DFT results

Formula & Symmetry & Case & Method & Remark & Result & measured \\
\hline
rhombohedral UO$_2$H$_2$ & R$\bar{3}$m & - & SevenNet-l3i5+D3(BJ) (machine-learned potential) & - & C44 8.48 GPa; Hill-averaged Poisson ratio 0.288; polycrystalline longitudinal sound velocity 3.192 km/s; transverse sound velocity v$_t$ of the polycrystalline aggregate 1.742 km/s; elastic Debye temperature θ$_D$ 229.8 K & - \\
rhombohedral In$_4$CuNi$_2$ & R$\bar{3}$m & - & SevenNet-0 (machine-learned potential) & - & C44 21.99 GPa; Hill-averaged Poisson ratio 0.392; polycrystalline longitudinal sound velocity 3.574 km/s; transverse sound velocity v$_t$ of the polycrystalline aggregate 1.508 km/s; elastic Debye temperature θ$_D$ 190.2 K & - \\
trigonal LaAg$_3$As$_2$ & P$\bar{3}$m1 & - & PBEsol & - & C44 28.29 GPa; Hill-averaged Poisson ratio 0.362; polycrystalline longitudinal sound velocity 3.889 km/s; transverse sound velocity v$_t$ of the polycrystalline aggregate 1.806 km/s; elastic Debye temperature θ$_D$ 222.8 K & - \\
cubic SnCuCoSc & F$\bar{4}$3m & - & PBEsol & - & C44 74.78 GPa; Hill-averaged Poisson ratio 0.333; polycrystalline longitudinal sound velocity 5.103 km/s; transverse sound velocity v$_t$ of the polycrystalline aggregate 2.553 km/s; elastic Debye temperature θ$_D$ 345.7 K & - \\
trigonal CdZnAg$_2$La$_2$ & P$\bar{3}$m1 & - & MACE-MPA-0 (machine-learned potential) & - & C44 21.01 GPa; Hill-averaged Poisson ratio 0.320; polycrystalline longitudinal sound velocity 3.253 km/s; transverse sound velocity v$_t$ of the polycrystalline aggregate 1.673 km/s; elastic Debye temperature θ$_D$ 190.5 K & - \\
trigonal Hg$_2$Mg$_2$STe$_3$ & P3m1 & - & MACE-MPA-0+D3(BJ) (machine-learned potential) & - & C44 11.21 GPa; Hill-averaged Poisson ratio 0.357; polycrystalline longitudinal sound velocity 3.227 km/s; transverse sound velocity v$_t$ of the polycrystalline aggregate 1.523 km/s; elastic Debye temperature θ$_D$ 160.6 K & - \\
trigonal In$_5$CuAu$_4$ & P3m1 & - & PET-OMat-S (machine-learned potential) & - & C44 8.81 GPa; Hill-averaged Poisson ratio 0.433 & - \\
trigonal Lu$_2$GeBr$_2$ & P$\bar{3}$m1 & - & PET-OMAD-S+D3(BJ) (machine-learned potential) & - & C44 12.53 GPa; Hill-averaged Poisson ratio 0.308 & - \\
tetragonal Ga$_2$Ni$_{12}$MoTa & I4/mmm & - & MACE-MPA-0 (machine-learned potential) & - & C44 125.1 GPa; Hill-averaged Poisson ratio 0.296; polycrystalline longitudinal sound velocity 5.754 km/s; transverse sound velocity v$_t$ of the polycrystalline aggregate 3.095 km/s; elastic Debye temperature θ$_D$ 452.6 K & - \\
cubic Mn$_8$O & Fm$\bar{3}$m & - & PBEsol & doubtful & C44 170.5 GPa; largest on-site spin moment 2.040 μ_B; Hill-averaged Poisson ratio 0.244; polycrystalline longitudinal sound velocity 7.106 km/s; transverse sound velocity v$_t$ of the polycrystalline aggregate 4.134 km/s; elastic Debye temperature θ$_D$ 631.3 K & - \\
trigonal CdMg$_2$S$_2$Te & P3m1 & - & SevenNet-0 (machine-learned potential) & - & C44 18.11 GPa; Hill-averaged Poisson ratio 0.363; polycrystalline longitudinal sound velocity 4.282 km/s; transverse sound velocity v$_t$ of the polycrystalline aggregate 1.985 km/s; elastic Debye temperature θ$_D$ 239.3 K & - \\
trigonal PtCdF$_6$ & P$\bar{3}$1c & - & SevenNet-0 (machine-learned potential) & - & C44 21.18 GPa; Hill-averaged Poisson ratio 0.331; polycrystalline longitudinal sound velocity 2.966 km/s; transverse sound velocity v$_t$ of the polycrystalline aggregate 1.492 km/s; elastic Debye temperature θ$_D$ 204.6 K & - \\
rhombohedral AgTcF$_6$ & R$\bar{3}$ & - & SevenNet-l3i5 (machine-learned potential) & - & C44 4.83 GPa; Hill-averaged Poisson ratio 0.392; polycrystalline longitudinal sound velocity 1.852 km/s; transverse sound velocity v$_t$ of the polycrystalline aggregate 0.782 km/s; elastic Debye temperature θ$_D$ 102.8 K & - \\
B1 zirconium nitride & - & - & PBEsol & - & C44 124.0 GPa; Hill-averaged Poisson ratio 0.250; polycrystalline longitudinal sound velocity 8.104 km/s; transverse sound velocity v$_t$ of the polycrystalline aggregate 4.679 km/s; elastic Debye temperature θ$_D$ 679.1 K & C44 = 138 GPa (rock salt), Poisson's ratio = 0.25, Debye temperature = 515 K (calorimetric, heat capacity) \\
trigonal Nb$_2$LiNaTe$_4$ & P$\bar{3}$m1 & - & PET-OMat-S (machine-learned potential) & - & C44 25.50 GPa; Hill-averaged Poisson ratio 0.265; polycrystalline longitudinal sound velocity 3.789 km/s; transverse sound velocity v$_t$ of the polycrystalline aggregate 2.142 km/s; elastic Debye temperature θ$_D$ 243.9 K & - \\
rhombohedral In$_2$ScYN$_4$ & R3m & - & MACE-MPA-0 (machine-learned potential) & - & C44 81.47 GPa; Hill-averaged Poisson ratio 0.254; polycrystalline longitudinal sound velocity 6.503 km/s; transverse sound velocity v$_t$ of the polycrystalline aggregate 3.733 km/s; elastic Debye temperature θ$_D$ 523.3 K & - \\
RbKBrI & P4/mmm & - & PET-OMat-S+D3(BJ) (machine-learned potential) & - & C44 3.17 GPa; Hill-averaged Poisson ratio 0.291; polycrystalline longitudinal sound velocity 2.589 km/s; transverse sound velocity v$_t$ of the polycrystalline aggregate 1.406 km/s; elastic Debye temperature θ$_D$ 133.9 K & - \\
tetragonal Hg$_3$SnSe$_4$ & I4/mmm & - & PET-OMat-S (machine-learned potential) & - & C44 17.58 GPa; Hill-averaged Poisson ratio 0.342; polycrystalline longitudinal sound velocity 3.019 km/s; transverse sound velocity v$_t$ of the polycrystalline aggregate 1.479 km/s; elastic Debye temperature θ$_D$ 168.8 K & - \\
tetragonal ordered Mg$_{0.8}$Hg$_{0.2}$Se & I4/mmm & - & PET-OMat-S (machine-learned potential) & - & C44 29.66 GPa; Hill-averaged Poisson ratio 0.261; polycrystalline longitudinal sound velocity 4.368 km/s; transverse sound velocity v$_t$ of the polycrystalline aggregate 2.486 km/s; elastic Debye temperature θ$_D$ 293.9 K & - \\
rhombohedral InScO$_3$ & R$\bar{3}$ & - & MACE-MPA-0 (machine-learned potential) & - & C44 42.66 GPa; Hill-averaged Poisson ratio 0.295; polycrystalline longitudinal sound velocity 6.219 km/s; transverse sound velocity v$_t$ of the polycrystalline aggregate 3.356 km/s; elastic Debye temperature θ$_D$ 468.1 K & - \\
tetragonal Pb$_2$AgCa & P4/nmm & - & HSE06 & - & C44 7.65 GPa; Hill-averaged Poisson ratio 0.379; polycrystalline longitudinal sound velocity 2.557 km/s; transverse sound velocity v$_t$ of the polycrystalline aggregate 1.128 km/s; elastic Debye temperature θ$_D$ 126.4 K & - \\
tetragonal AgMgP & P4/nmm & - & r2SCAN & - & C44 39.89 GPa; Hill-averaged Poisson ratio 0.310; polycrystalline longitudinal sound velocity 5.138 km/s; transverse sound velocity v$_t$ of the polycrystalline aggregate 2.697 km/s; elastic Debye temperature θ$_D$ 344.8 K & - \\
TiN & P-6m2 & on the lattice of MoN & SevenNet-l3i5 (machine-learned potential) & - & C44 67.31 GPa; Hill-averaged Poisson ratio 0.245; polycrystalline longitudinal sound velocity 9.031 km/s; transverse sound velocity v$_t$ of the polycrystalline aggregate 5.251 km/s; elastic Debye temperature θ$_D$ 797.5 K & unstrained TiN (B1, Fm-3m): Debye temperature = 636 K (calorimetric, computed per mole of metal atoms, not per mole of all atoms, low-temperature specific heat); unstrained TiN (Fm-3m): Poisson's ratio = 0.23 (298 K), longitudinal speed of sound = 9.4 km/s (Brillouin scattering), transverse speed of sound = 5.72 km/s (Brillouin scattering) \\
monoclinic Hg$_2$Cd$_3$Se$_2$Te$_3$ & Cm & - & Stillinger-Weber (force field) & - & C44 17.95 GPa; Hill-averaged Poisson ratio 0.311; polycrystalline longitudinal sound velocity 3.279 km/s; transverse sound velocity v$_t$ of the polycrystalline aggregate 1.717 km/s; elastic Debye temperature θ$_D$ 181.3 K & - \\
Pt2Ag & I4/mmm & - & PET-OMat-S (machine-learned potential) & - & C44 57.80 GPa; Hill-averaged Poisson ratio 0.365; polycrystalline longitudinal sound velocity 3.797 km/s; transverse sound velocity v$_t$ of the polycrystalline aggregate 1.753 km/s; elastic Debye temperature θ$_D$ 232.3 K & - \\
trigonal ZnMg$_2$Sb$_2$ & P3m1 & - & PET-MAD-S 1.6 (machine-learned potential) & - & C44 14.19 GPa; Hill-averaged Poisson ratio 0.312; polycrystalline longitudinal sound velocity 3.919 km/s; transverse sound velocity v$_t$ of the polycrystalline aggregate 2.049 km/s; elastic Debye temperature θ$_D$ 234.4 K & - \\
trigonal RuCrMo$_2$N$_4$ & P3m1 & - & SevenNet-0 (machine-learned potential) & - & C44 51.13 GPa; Hill-averaged Poisson ratio 0.383; polycrystalline longitudinal sound velocity 7.288 km/s; transverse sound velocity v$_t$ of the polycrystalline aggregate 3.171 km/s; elastic Debye temperature θ$_D$ 500.8 K & - \\
CuIn2S4 & I-4 & - & MACE-MPA-0 (machine-learned potential) & - & C44 18.45 GPa; Hill-averaged Poisson ratio 0.261 & - \\
rhombohedral InB$_3$N$_4$ & R3m & - & PET-OMAD-S (machine-learned potential) & - & C44 131.3 GPa; Hill-averaged Poisson ratio 0.259; polycrystalline longitudinal sound velocity 9.154 km/s; transverse sound velocity v$_t$ of the polycrystalline aggregate 5.220 km/s; elastic Debye temperature θ$_D$ 868.6 K & - \\
tetragonal Pt$_3$Co & P4/nmm & - & PET-OMat-S (machine-learned potential) & - & C44 73.12 GPa; Hill-averaged Poisson ratio 0.366; polycrystalline longitudinal sound velocity 4.087 km/s; transverse sound velocity v$_t$ of the polycrystalline aggregate 1.878 km/s; elastic Debye temperature θ$_D$ 258.3 K & - \\
rhombohedral Al$_3$RhMg$_2$ & R$\bar{3}$m & at 10 GPa & PET-OMat-S (machine-learned potential) & - & C44 77.80 GPa; Hill-averaged Poisson ratio 0.268; polycrystalline longitudinal sound velocity 7.598 km/s; transverse sound velocity v$_t$ of the polycrystalline aggregate 4.277 km/s; elastic Debye temperature θ$_D$ 568.3 K & - \\
rhombohedral Mn$_4$MgS$_3$Se$_2$ & R3m & on the lattice of MgCd4S3Se2 & r2SCAN & - & C44 16.59 GPa; largest on-site spin moment 4.601 μ_B; Hill-averaged Poisson ratio 0.291; polycrystalline longitudinal sound velocity 4.531 km/s; transverse sound velocity v$_t$ of the polycrystalline aggregate 2.459 km/s; elastic Debye temperature θ$_D$ 275.1 K & - \\